Computed values

- rutile-type zinc(II) fluoride, 4 GPa: PBEsol calculated smallest valence-to-conduction band gap at the same k-point 3.464 eV [expt.: ZnF2 (P42/mnm) at ambient pressure: band gap = 7.0 eV]
- zinc-blende aluminum monophosphide (F4̄3m), (001)-plane biaxial strain: -4.5%: PBEsol calculated smallest valence-to-conduction band gap at the same k-point 2.978 eV [expt.: unstrained AlP (F-43m): smallest direct gap = 3.62 eV]
- vacancy-ordered double perovskite cesium hexachlorostannate(IV) (Fm3̄m): GW (G0W0@PBE) calculated smallest valence-to-conduction band gap at the same k-point 5.236 eV [expt.: optical gap = 4.66 eV (diffuse reflectance)]
- Zn₃STe₂ (I4̄m2): HSE06@PBE calculated smallest valence-to-conduction band gap at the same k-point 1.968 eV
- 2H-stannic sulfide (P3̄m1), ε_[11̄00] = -1.5%, uniaxial: GW (G0W0@PBE) calculated smallest valence-to-conduction band gap at the same k-point 2.627 eV [expt.: unstrained SnS2 (CdI2 type (C6), P-3m1): smallest direct gap = 2.88 eV (direct transition, optical absorption)]
- rock-salt barium monotelluride, 2 GPa: PBEsol calculated smallest valence-to-conduction band gap at the same k-point 1.643 eV
- Sc3InN4 (I4/mmm): PBEsol calculated smallest valence-to-conduction band gap at the same k-point 0.606 eV
- HgNa₂Se₂ (I4/mmm): PBEsol+D3 calculated smallest valence-to-conduction band gap at the same k-point 1.342 eV
- ordered Ge₀.₅Si₀.₅C (P4̄m2), ε_[001] = -1%, uniaxial: HSE06@PBE calculated smallest valence-to-conduction band gap at the same k-point 2.618 eV
- zinc-blende GaAs (F-43m), -0.5% uniaxial strain along [110]: r²SCAN calculated smallest valence-to-conduction band gap at the same k-point 0.935 eV [expt.: unstrained GaAs (zincblende, F-43m): band gap = 1.43 eV]
- caesium silver antimony chloride double perovskite: LDA calculated smallest valence-to-conduction band gap at the same k-point 2.212 eV
- cubic boron monophosphide, [111] axis strained by +1.5%, remaining dimensions unchanged: GFN1-xTB (tight binding) calculated smallest valence-to-conduction band gap at the same k-point 2.928 eV [expt.: BP (F-43m): smallest direct gap = 4.25 eV (film, photo- and electroreflectance)]
- ZnSe (zinc monoselenide), (001)-plane biaxial strain: -2%: GW (G0W0@PBE) calculated smallest valence-to-conduction band gap at the same k-point 2.401 eV [expt.: unstrained ZnSe (F-43m): band gap = 2.67 eV (300 K, direct)]
- K₂PdBr₄ (dipotassium tetrabromopalladate) (P4/mmm), ε_[001] = +3%, uniaxial: r²SCAN calculated smallest valence-to-conduction band gap at the same k-point 1.475 eV [expt.: unstrained K2PdBr4 (P4/mmm): optical gap = 1.82 eV (single crystal, 8 K, optical absorption)]
- w-BN (P63mc), at 8 GPa: PBEsol calculated smallest valence-to-conduction band gap at the same k-point 8.296 eV [expt.: BN (hexagonal (layered), P63/mmc): smallest direct gap = 6.42 eV (film, 300 K, photocurrent excitation spectroscopy)]
- GaBP₂ (P3m1), (0001)-plane biaxial strain: +3%: GW (G0W0@PBE) calculated smallest valence-to-conduction band gap at the same k-point 1.464 eV
- MgZnO2 (P3m1): GW (G0W0@PBE) calculated smallest valence-to-conduction band gap at the same k-point 3.570 eV [expt.: MgZnO2 (alloy, P63mc): band gap = 4.5 eV (film)]
- Ge2STe (R3m), +1% biaxial strain in the (0001) plane: GLLB-SC calculated smallest valence-to-conduction band gap at the same k-point 1.004 eV
- α-alane (aluminium hydride), 10 GPa: GW (G0W0@PBE) calculated smallest valence-to-conduction band gap at the same k-point 5.317 eV [expt.: AlH3 (R-3c) at ambient pressure: optical gap = 3.72 eV (powder, UV-vis diffuse reflectance absorption edge)]
- ZnMg₂O₃ (I4/mmm), +2.25% (001) biaxial strain, out-of-plane dimension fixed: HSE06@PBE calculated smallest valence-to-conduction band gap at the same k-point 4.693 eV
- tetragonal lead titanium oxide: PBE calculated smallest valence-to-conduction band gap at the same k-point 2.358 eV
- 3R-CuLaO₂, 16 GPa: r²SCAN calculated smallest valence-to-conduction band gap at the same k-point 2.731 eV
- YSF (yttrium sulfofluoride) (R3̄m): PBE0@PBE calculated smallest valence-to-conduction band gap at the same k-point 5.483 eV
- fluorite-type strontium dichloride, [111] axis strained by -4.5%, remaining dimensions unchanged: HSE06@PBE calculated smallest valence-to-conduction band gap at the same k-point 6.813 eV [expt.: unstrained SrCl2 (Fm-3m): band gap = 7.5 eV]
- antifluorite Rb2Se (Fm-3m), +1.5% biaxial strain in the (001) plane: GW (G0W0@LDA) calculated smallest valence-to-conduction band gap at the same k-point 3.353 eV
- defect chalcopyrite cadmium gallium telluride: HSE06@PBE calculated smallest valence-to-conduction band gap at the same k-point 1.862 eV
- trigonal yttrium oxide fluoride: PBEsol calculated smallest valence-to-conduction band gap at the same k-point 4.979 eV [expt.: band gap = 7.2 eV (powder)]
- zinc-blende InSb (F-43m): r2SCAN+D3(BJ) calculated smallest valence-to-conduction band gap at the same k-point 0.159 eV [expt.: band gap = 0.17 eV (298 K)]
- KCl (muriate of potash): GW (G0W0@PBEsol) calculated smallest valence-to-conduction band gap at the same k-point 8.113 eV [expt.: band gap = 8.4 eV (direct)]
- Mg₂PI (R3̄m): PBEsol calculated smallest valence-to-conduction band gap at the same k-point 1.419 eV
- zinc-blende InP (F-43m), +2.4% uniaxial strain along [111], other dimensions held: HSE03 calculated smallest valence-to-conduction band gap at the same k-point 1.073 eV [expt.: unstrained InP (zincblende, F-43m): band gap = 1.42 eV]
- ordered Sc₀.₅Al₀.₅N (P3m1), (0001)-plane biaxial strain: -3%: HSE06 calculated smallest valence-to-conduction band gap at the same k-point 4.295 eV